Simulation summary

trigonal SrRuTeO6 (space group P-31m) by N12 => formation energy -1.41 eV per atom
AgInP2SeS5 (space group P1) by DFT-LDA (remark: doubtful: it includes the strain energy of another functional's geometry) => formation energy -0.38 eV per atom
monoclinic SnS2O8 (space group C2/m) by rev-vdW-DF2 => formation energy -1.36 eV per atom [observed: SnS2O8 (phase not stated): formation enthalpy = -389.4 kcal/mol (298 K)]
rhombohedral WC2 (space group R-3m) by optB86b-vdW => formation energy 0.99 eV per atom
KLaIn2Cl6 (space group R3) by DFT (PBEsol) => formation energy -1.67 eV per atom
cubic La3CdO4 (space group Pm-3m) by r2SCAN meta-GGA => formation energy -2.58 eV per atom
trigonal V2Ru (space group P-3m1) by DFT (PBEsol) => formation energy -0.23 eV per atom
monoclinic Ga3AsSb2 (space group Cm) by DFT (PBEsol) => formation energy -0.01 eV per atom
Y2MgAl (space group P4/mmm) by DFT-LDA => formation energy -0.30 eV per atom
monoclinic Sr2YScAg4Zn4 (space group C2/m) by PET-OMat-S (machine-learned potential) => formation energy -0.31 eV per atom
rhombohedral KTlBa2Br6 (space group R3) by r2SCAN meta-GGA => formation energy -2.18 eV per atom
rhombohedral HgIn4Sb4Te (space group R3m) by DFT-LDA (remark: doubtful: it includes the strain energy of another functional's geometry) => formation energy -0.10 eV per atom
rhombohedral InGa4Al2P7 (space group R3m) by r2SCAN meta-GGA => formation energy -0.54 eV per atom
trigonal Ti2NbS3Te3 (space group P3m1) by r²SCAN+D3(BJ) => formation energy -1.06 eV per atom
HfZr5O6 (space group P-62m) by DFT (PBEsol) => formation energy -2.78 eV per atom
rhombohedral KNaLiAg3P2 (space group R3m) by MS2 (remark: doubtful: it includes the strain energy of another functional's geometry) => formation energy -0.27 eV per atom
rhombohedral CaPt4In2Sn (space group R-3m) by r2SCAN meta-GGA (remark: doubtful: it includes the strain energy of another functional's geometry) => formation energy -0.58 eV per atom
monoclinic In2B4PSb5 (space group Cm) by DFT (PBEsol) => formation energy 0.36 eV per atom
hexagonal Sc3RuRh2Ga3 (space group P-62m) by MS-B86bl (remark: doubtful: it includes the strain energy of another functional's geometry) => formation energy -0.79 eV per atom
Sc3Co4Zn (space group R-3m) by SevenNet-0 (machine-learned potential) => formation energy -0.32 eV per atom
orthorhombic Na4AuH3 (space group Fmmm) by SevenNet-0 (machine-learned potential) => formation energy -0.12 eV per atom
tetragonal Ag5SbO4Te (space group P4/nmm) by TM (remark: doubtful: it includes the strain energy of another functional's geometry) => formation energy -0.47 eV per atom
monoclinic ZrW2VSi4 (space group C2/m) by DFT (PBEsol) => formation energy -0.17 eV per atom
monoclinic Co2Cu3Ni3 (space group Pm) by r2SCAN meta-GGA => formation energy 0.07 eV per atom
tetragonal Cd2AlO4 (space group I4/mmm) by r2SCAN meta-GGA => formation energy -1.69 eV per atom
orthorhombic Cd3HgSe2Te2 (space group Amm2) by DFT-LDA (remark: doubtful: it includes the strain energy of another functional's geometry) => formation energy -0.35 eV per atom
hexagonal IrGa (space group P63/mmc) by rev-vdW-DF2 (remark: doubtful: it includes the strain energy of another functional's geometry) => formation energy -0.16 eV per atom [observed: IrGa (Pm-3m): formation enthalpy = -86.6 kJ/mol (give or take 0.019, by direct synthesis calorimetry)]
Ti3NbCoAl5 (space group P4mm) by r2SCAN meta-GGA => formation energy -0.46 eV per atom
cubic Ti3HfO (space group Pm-3m) by HSE06 hybrid DFT => formation energy -1.07 eV per atom
Ti4PbSn (space group P-6m2) by SevenNet-0 (machine-learned potential) => formation energy -0.25 eV per atom
tetragonal Ag5In2Sn (space group I4/mmm) by DFT (PBEsol) => formation energy 0.01 eV per atom
C12H8Br2CuN4 (space group P-1) by MS-B86bl (remark: doubtful: it includes the strain energy of another functional's geometry) => formation energy 0.06 eV per atom